Simulation summary

r²SCAN gives La4S2TeSeH4 (C2/m, monoclinic) a mean atomic volume of 20 Å³/atom. HSE12s predicts that Al4FeNi3 (P4/mmm, tetragonal) has a mean atomic volume of 12 Å³/atom. MACE-MPA-0+D3(BJ) (machine-learned potential) gives Cd3PBrI2 (Pm, monoclinic) a mean atomic volume of 34 Å³/atom. PBEsol0 gives Rb4STe (R-3m) a mean atomic volume of 44 Å³/atom. r2SCAN-L predicts that ScLa (P-3m1) has a mean atomic volume of 31 Å³/atom. PET-OMat-S+D3(BJ) (machine-learned potential) gives ScLaSe3 (Pnma, orthorhombic) a mean atomic volume of 25 Å³/atom. OFR2 predicts that NiCoZrSi2 (I-4m2, tetragonal) (+2% [001] uniaxial strain) has a mean atomic volume of 13 Å³/atom. LDA gives Al3PtWTi (Amm2, orthorhombic) a mean atomic volume of 15 Å³/atom. HSE06 predicts that SrGeSSe (P4/mmm, tetragonal) has a mean atomic volume of 26 Å³/atom. MACE-MPA-0 (machine-learned potential) predicts that alpha-PbO2 has a mean atomic volume of 14 Å³/atom. In experiments on it, the volume is 13.49 Å³/atom (diffraction). PET-MAD-S 1.6+D3(BJ) (machine-learned potential) predicts that LiHg2AlSe4 (I-4) (+2% biaxial strain in the (110) plane) has a mean atomic volume of 26 Å³/atom. BEEF-vdW gives N (P6_3/mmc, hexagonal) a mean atomic volume of 22 Å³/atom.